Computed values

In4Ga4P5As3 in No. 8, Cm order with 58% unlike pairs
functional: GGA-PBE
average volume per atom: 25 Å^3/atom

alpha-SnO in P4/nmm, started as Cmce
functional: vdW-DF
average volume per atom: 21 Å^3/atom
measured: volume = 18.13 Å³/atom (296 K, diffraction)

defect chalcopyrite CdAl2Te4 in No. 82, -1.5% biaxial strain in the (001) plane
functional: DFT-LDA
average volume per atom: 30 Å^3/atom

W2CrO9 in Cmmm
functional: PET-OMAD-S (machine-learned potential)
average volume per atom: 14 Å^3/atom

RuNiBi2 in No. 164
functional: MACE-MPA-0 (machine-learned potential)
average volume per atom: 20 Å^3/atom

InBN2 in No. 155, at 12 GPa
functional: rev-vdW-DF2
average volume per atom: 11 Å^3/atom

Hf2Ti3N5 in R-3m
functional: GGA-PBEsol
average volume per atom: 10 Å^3/atom

SnGeSi2O8 in No. 10
functional: GGA-PBE
average volume per atom: 10 Å^3/atom

In2AlP2As in No. 156, at 0.5 GPa
functional: PBE+D4
average volume per atom: 25 Å^3/atom

zinc-blende GaSb
functional: GGA-PBE
average volume per atom: 30 Å^3/atom

Ba2SrTi3O9 in No. 99
functional: PET-OMat-S+D3(BJ) (machine-learned potential)
average volume per atom: 13 Å^3/atom

RuFe in Cm
functional: GGA-PBEsol
remark: doubtful
average volume per atom: 12 Å^3/atom

LiBSe2 in No. 160
functional: GGA-PBE
average volume per atom: 19 Å^3/atom

Zn2Sn2P3As in No. 5, -1% biaxial strain in the (010) plane
functional: GGA-PBE
average volume per atom: 24 Å^3/atom

SrNi2Ge2 in No. 139, +3% uniaxial strain along [001]
functional: DFT-LDA
average volume per atom: 17 Å^3/atom

hexagonal Laves phase NbFe2, +2% biaxial strain in the (0001) plane
functional: GGA-PBE
average volume per atom: 13 Å^3/atom

AgCuNiSn in Pmm2
functional: GGA-PBE
average volume per atom: 16 Å^3/atom

Rb2CaH4 in No. 139
functional: PET-MAD-S 1.6 (machine-learned potential)
average volume per atom: 21 Å^3/atom
measured: volume = 21.57 Å³/atom (diffraction)

PbCdSe2 in Cm
functional: DFT-LDA
remark: doubtful
average volume per atom: 25 Å^3/atom

MnFe3PdNi3 in No. 99, +1% uniaxial strain along [110]
functional: PET-OMat-S (machine-learned potential)
average volume per atom: 12 Å^3/atom

ZnSO4 in F-43m
functional: PBEsol+U
average volume per atom: 18 Å^3/atom
measured: ZnSO4 (Pnma): volume = 11.48 Å³/atom (diffraction)

Al2B3N5 in No. 160, -1.5% uniaxial strain along [0001]
functional: SevenNet-0 (machine-learned potential)
average volume per atom: 8 Å^3/atom

TiIr2NiSi4 in No. 6
functional: r²SCAN+rVV10
average volume per atom: 14 Å^3/atom

Ti2VTa2C5 in No. 166, -1.5% biaxial strain in the (0001) plane
functional: PET-MAD-S 1.6 (machine-learned potential)
average volume per atom: 10 Å^3/atom

ordered Hf0.4Zr0.6C in No. 166
functional: MACE-MPA-0 (machine-learned potential)
average volume per atom: 13 Å^3/atom

PSe in P-3m1
functional: PBE+D3(BJ)
average volume per atom: 19 Å^3/atom

Ga3V3N8 in P-6, +2% biaxial strain in the (0001) plane
functional: GGA-PBEsol
average volume per atom: 13 Å^3/atom

MgTi2O5 in No. 36
functional: AM05
average volume per atom: 11 Å^3/atom
measured: MgTi2O5 (Cmcm): volume = 11.37 Å³/atom (diffraction)

KIn2CP in No. 99
functional: r²SCAN
average volume per atom: 26 Å^3/atom

W2Mo2SeS7 in No. 8, +3% biaxial strain in the (100) plane
functional: PBE+D3(BJ)
average volume per atom: 19 Å^3/atom

PtPdSi2 in No. 31, +1% uniaxial strain along [100]
functional: GGA-PBEsol
average volume per atom: 15 Å^3/atom

TiSi2 in No. 225
functional: GGA-PBE
average volume per atom: 18 Å^3/atom
measured: TiSi2 (Fddd): volume = 14.14 Å³/atom (diffraction)